First-principles data

- CuAu-ordered Ga$_{0.5}$Al$_{0.5}$N: DFT-PBEsol m$_{h}$* (harmonic average over directions) 0.510 m_0, G$_{Hill}$ 112.1 GPa, aggregate Young's modulus Y (VRH) 282.2 GPa, c$_{11}$ 383.5 GPa, c$_{12}$ 51.52 GPa
- TaNb$_{2}$N$_{3}$ (Cm, No. 8), +1.5% strain applied along the [010] axis: DFT-PBE average DOS within approximately ±0.2 eV of the Fermi level 0.082 states/eV per atom
- rock-salt MgS (Fm-3m): AM05 G$_{Hill}$ 54.36 GPa, aggregate Young's modulus Y (VRH) 132.1 GPa, c$_{11}$ 150.0 GPa, c$_{12}$ 40.65 GPa, c$_{44}$ 54.14 GPa
- ZnWO4 (F-43m), on the lattice of ZnTeO4: DFT-PBEsol average nearest-neighbor distance 1.809 Å, average W-site bond length (4 nearest neighbors) 1.785 Å
- PbSnCl$_{4}$, sheet: DFT (LDA) calculated minimum direct energy gap 2.752 eV
- cadmium thiogallate (Fd$\bar{3}$m, No. 227), uniaxial strain ∥ [001]: +2.4%, transverse dimensions constant: DFT (r2SCAN) effective mass of electrons 0.13 m_0 [experiment: unstrained CdGa2S4 (I-4): electron mass = 0.19 m_e (single crystal, in the basal plane, 10 K, analysis of measured exciton spectra)]
- TaNbS$_{5}$ (Amm2, No. 38), at 3 GPa: PW91 average DOS within approximately ±0.2 eV of the Fermi level 0.564 states/eV per atom
- PbSiC$_{2}$ (P3m1, No. 156): DFT (LDA) volume 13.3 Å³ per atom
- ordered Si$_{0.5}$Ge$_{0.5}$ (R3m, No. 160), (11$\bar{2}$0) in-plane biaxial strain of +1%: DFT (r2SCAN) calculated minimum direct energy gap 0.924 eV
- BaInAlO4 (R3m): DFT-PBE effective mass of electrons 0.33 m_0
- LiFe$_{2}$ZnAs$_{2}$ (P4mm, No. 99), uniaxial strain ∥ [001]: +2%, transverse dimensions constant: DFT-PBE average DOS within approximately ±0.2 eV of the Fermi level 0.596 states/eV per atom, ΔE vs. the undeformed cell 3.167 meV per atom, uniaxial stress (+ tensile, − compressive) 3.265 GPa
- ScAl2N3 (Immm), on the lattice of GaAl2N3: hybrid DFT (HSE06) calculated minimum direct energy gap 3.565 eV
- PtCu$_{2}$ (Fm$\bar{3}$m, No. 225), in the unit cell of PtAl$_{2}$: DFT-PBEsol G$_{Hill}$ 6.15 GPa, aggregate Young's modulus Y (VRH) 18.04 GPa, c$_{11}$ 90.15 GPa, c$_{12}$ 85.27 GPa, c$_{44}$ 11.22 GPa
- MnFePd$_{3}$Ni$_{3}$ (Amm2, No. 38), (001) in-plane biaxial strain of +3%: DFT-PBEsol average DOS within approximately ±0.2 eV of the Fermi level 0.710 states/eV per atom, spin polarisation of the electronic states near the Fermi level -47.18 %, largest atomic spin magnetic moment 3.562 Bohr magnetons, ΔE vs. the undeformed cell 14.70 meV per atom, average in-plane stress (σ$_{xx}$ + σ$_{yy}$)/2 (tensile > 0) 5.982 GPa
- ordered TiS$_{0.25}$Se$_{1.5}$Te$_{0.25}$ (P3m1, No. 156), in the unit cell of Hf$_{4}$SSe$_{6}$Te: PBE+D3(BJ) average nearest-neighbor distance 2.590 Å, average Ti-site bond length (6 nearest neighbors) 2.608 Å
- PbGeCO (P3m1, No. 156): AM05 calculated electronic band gap 0.00 eV
- beta-quartz silica, -1% strain applied along the [11$\bar{2}$0] axis: DFT (r2SCAN) volume 13.6 Å³ per atom [experiment: unstrained SiO2 (P6222): volume = 13.23 Å³/atom (diffraction)]
- MoSe2, sheet, -0.5% uniaxial strain along a shortest lattice vector: PET-MAD-S 1.6 (machine-learned potential) ΔE vs. the undeformed cell 0.267 meV per atom, 2D uniaxial stress σ (positive in tension) -0.516 N/m
- boron nitride, sheet, strained +1.5% along both in-plane axes: DFT (r2SCAN) electron affinity (EA) 0.83 eV
- Ba$_{2}$SrTi$_{3}$O$_{9}$ (Cmmm, No. 65), (001) in-plane biaxial strain of +1%: DFT-PBEsol lattice parameter along the a axis 5.638 Å, unit-cell parameter b 16.89 Å, c-axis lattice parameter 3.918 Å, calculated density 5.786 g/cc, average nearest-neighbor distance 2.136 Å, shortest bond length from Sr to its first coordination sphere 2.763 Å
- Ga2TeSe (P3m1), +0.8% biaxial strain in the (0001) plane: MACE-MPA-0+D3(BJ) (machine-learned potential) ΔE vs. the undeformed cell 0.885 meV per atom, average in-plane stress (σ$_{xx}$ + σ$_{yy}$)/2 (tensile > 0) 0.651 GPa
- ordered AlP$_{0.25}$Sb$_{0.25}$As$_{0.5}$ (I$\bar{4}$, No. 82), (001) in-plane biaxial strain of +2.4%: DFT-PBEsol calculated minimum direct energy gap 0.813 eV
- H$_{3}$OCl, sheet: hybrid DFT (HSE06) ionization potential 8.93 eV
- LiNbWO$_{6}$ (R3, No. 146): SevenNet-0 (machine-learned potential) volume 12.3 Å³ per atom [experiment: LiNbWO6 (P-421m): volume = 11.29 Å³/atom (diffraction)]